DFT results

formula; symmetry; system; method; result; experiment
Ga1 N1; -; at a pressure of 10 GPa; GLLB-SC; computed minimum direct band gap 3.389 eV; Ga1 N1 (P63mc) at ambient pressure: band gap = 3.34 eV
Hf1 O4 Zr1; Pc, No. 7; -; HSE06@PBE; computed bandgap energy 6.03 eV; -
open-framework Si (Si24); Cmcm, No. 63; -; GGA-PBE; "polycrystalline shear modulus in the Voigt-Reuss-Hill approximation 47.24 GPa; E_Hill 117.7 GPa; total-energy difference E − E_C2/m 21.08 meV/atom; Poisson's ratio (Voigt–Reuss–Hill average) 0.246; Vickers hardness predicted by an empirical model 7.134 GPa"; "Si (Fd-3m): shear modulus = 68.9 GPa, Poisson's ratio = 0.23 (polycrystal); Si (cubic, Fd-3m): Knoop hardness = 1150 kgf/mm² (298 K); Si (phase not stated): Young's modulus = 160 GPa (membrane material)"
As2 Ga1 In1; P3m1, No. 156; -; GGA-PBE; formation enthalpy -0.26 eV/atom; -